1. Co4Al3Ge (space group P4/mmm): DFT-r2SCAN magnetic moment 0.21 μB per atom
2. VS2 (space group R3m), -3.6% uniaxial strain along [1-100]: DFT-PBEsol magnetic moment 0.15 μB per atom
3. Ca3VO4 (space group P2/c): WC magnetic moment 0.00 μB per atom
4. Lu4NbV3Si4 (space group I-42m): DFT-PBEsol (remark: doubtful: two programs disagree under PBEsol) magnetic moment 0.13 μB per atom
5. CdMnSn (space group P4/nmm): DFT-HSE06 (remark: not the ground state) magnetic moment 0.00 μB per atom
6. Mg2MnI6 (space group C2/m), on the lattice of Mg2CaI6: r2SCAN+rVV10 magnetic moment 0.56 μB per atom
7. MoFe2ScN (space group P4/mmm): mBEEF (remark: not the ground state) magnetic moment 0.82 μB per atom
8. SrMoF6 (space group R-3): DFT-PBEsol magnetic moment 0.25 μB per atom
9. GdKO2 (space group R-3m): DFT-HSE06 magnetic moment 1.75 μB per atom
10. Ruddlesden-Popper Sr2MnO4: DFT-HSE06 (remark: not the ground state) magnetic moment 0.43 μB per atom
11. Mn4Fe3Ni (space group P4/mmm): DFT-PBEsol magnetic moment 1.67 μB per atom
12. Fe2CoSn3 (space group Cmmm): LDA (VWN) (remark: doubtful: the result may owe much to the strain of another method's geometry) magnetic moment 0.55 μB per atom
13. PdNiCl6 (space group R-3): DFT-HSE06 (remark: not the ground state) magnetic moment 0.25 μB per atom
14. MgSm2Y (space group P4mm): DFT-HSE06 magnetic moment 3.65 μB per atom
15. Rh2MnAl (space group P4/mmm): DFT-HSE06 magnetic moment 1.21 μB per atom
16. Sr2VWO6 (space group Fm-3m): DFT-r2SCAN (remark: not the ground state) magnetic moment 0.27 μB per atom
17. BaMn2Sb2 (space group I4/mmm), +1% uniaxial strain along [100]: DFT-HSE06 (remark: not the ground state) magnetic moment 1.98 μB per atom
18. Pd2NiSn (space group Fm-3m), on the lattice of Pd2AgSn: DFT-PBEsol magnetic moment 0.00 μB per atom
19. MgFe2O3 (space group C2/m), at 1.5 GPa: DFT-r2SCAN (remark: not the ground state) magnetic moment 0.00 μB per atom
20. cubic perovskite SrFeO3 (space group Pm-3m), +4.5% uniaxial strain along [001]: HISS magnetic moment 0.80 μB per atom; vs observed: unstrained SrFeO3 (Pm-3m): saturation moment per atom 0.7 μB (in a saturating field, 4 K, pulsed-field magnetization along [111])
21. Ni8Sn (space group I4/mmm): DFT-HSE06 (remark: doubtful: it relaxed to a cell whose proportions differ from the given one's by over 8%) magnetic moment 0.60 μB per atom
22. full-Heusler MnCo2Ge, +1.6% uniaxial strain along [111]: DFT-PBEsol magnetic moment 1.25 μB per atom; vs observed: unstrained MnCo2Ge (Fm-3m): saturation moment per atom 1.25 μB (polycrystal, 4.2 K, magnetisation at 70 kOe)
23. CdMnP (space group P4/nmm): DFT-PBEsol magnetic moment 0.13 μB per atom
24. CsDyS2 (space group P6_3/mmc): LDA+U+SOC magnetic moment 1.22 μB per atom
25. ScMnNiPt (space group F-43m): DFT-HSE06 magnetic moment 1.45 μB per atom
26. Sc5FeS6 (space group P-31m): rev-vdW-DF2 (remark: not the ground state) magnetic moment 0.17 μB per atom
27. ordered La2TiMg0.5Zn0.5N (space group I4/mmm): PBEsol+SOC magnetic moment 0.25 μB per atom
28. Zr2VFe3 (space group R-3m), at 16 GPa: OFR2 magnetic moment 0.27 μB per atom
29. Ni5Li (space group P4/mmm): DFT-PBEsol magnetic moment 0.46 μB per atom
30. Ru2Co2Ni (space group P2/m), -1% biaxial strain in the (001) plane: PBEsol+SOC magnetic moment 0.74 μB per atom
31. PbOsF6 (space group R-3): BEEF-vdW magnetic moment 0.25 μB per atom
32. Co3RuAl2 (space group P4mm): PBEsol+SOC magnetic moment 0.77 μB per atom